Computed values

Task: estimate the DFT-r2SCAN result for magnesium sulfate (MgSO<sub>4</sub>) (Pmn2<sub>1</sub>).
Answer: mean atomic volume 10.6 A^3/atom
Experiment gives MgSO4 (Pnma) a volume of 11.35 Å³/atom (diffraction).

Task: estimate the DFT (LDA) result for PdIn3Zn4 (P4/mmm).
Answer: mean atomic volume 17.6 A^3/atom

Q: What does DFT-r2SCAN give for ScZr3 (P-6m2)?
A: The mean atomic volume is 23.7 A^3/atom.

Q: What does DFT-r2SCAN give for HgZn<sub>3</sub>STe<sub>3</sub> (R3m)?
A: The mean atomic volume is 27.8 A^3/atom.

Q: What does bond-order (force field) give for zinc-blende cadmium selenide (F-43m)?
A: The mean atomic volume is 27.6 A^3/atom.
Experimentally, CdSe (P63mc) has a volume of 28.05 Å³/atom (diffraction).

Task: estimate the DFT-PBEsol result for Fe<sub>4</sub>Pt<sub>4</sub>AlGa (P2/m).
Answer: mean atomic volume 13.4 A^3/atom

Task: estimate the PET-OMat-S (machine-learned potential) result for NbGa3 (I4/mmm) (+0.8% uniaxial strain along [001]).
Answer: mean atomic volume 16.2 A^3/atom
As measured, unstrained NbGa3 (I4/mmm) has a volume of 15.65 Å³/atom (293 K, diffraction).

Q: What does DFT-PBEsol give for CrFe4Cu (F-43m) (remark: doubtful)?
A: The mean atomic volume is 11.3 A^3/atom.

Q: What does DFT-r2SCAN give for Na<sub>2</sub>GaF<sub>5</sub> (P4/mmm)?
A: The mean atomic volume is 14.3 A^3/atom.

Q: What does DFT-HSE06 give for ScIrGa2 (Cmcm) (-3% uniaxial strain along [010])?
A: The mean atomic volume is 16.8 A^3/atom.

Task: estimate the DFT-r2SCAN result for lithium hydrogen selenide (LiHSe) (Ama2).
Answer: mean atomic volume 18.3 A^3/atom

Q: What does r2SCAN+D3(BJ) give for ZrSn<sub>2</sub>Se<sub>6</sub> (C2/m)?
A: The mean atomic volume is 26.3 A^3/atom.

Q: What does DFT-PBEsol give for MgVPd2 (P4/mmm)?
A: The mean atomic volume is 14.5 A^3/atom.

Task: estimate the DFT-r2SCAN result for BaSrAl<sub>4</sub>O<sub>8</sub> (P-31m).
Answer: mean atomic volume 13.6 A^3/atom

Task: estimate the DFT (LDA) result for TaNb (Fd-3m).
Answer: mean atomic volume 17.4 A^3/atom

Q: What does DFT (LDA) give for ZnY<sub>2</sub>F<sub>8</sub> (C2/m)?
A: The mean atomic volume is 12.4 A^3/atom.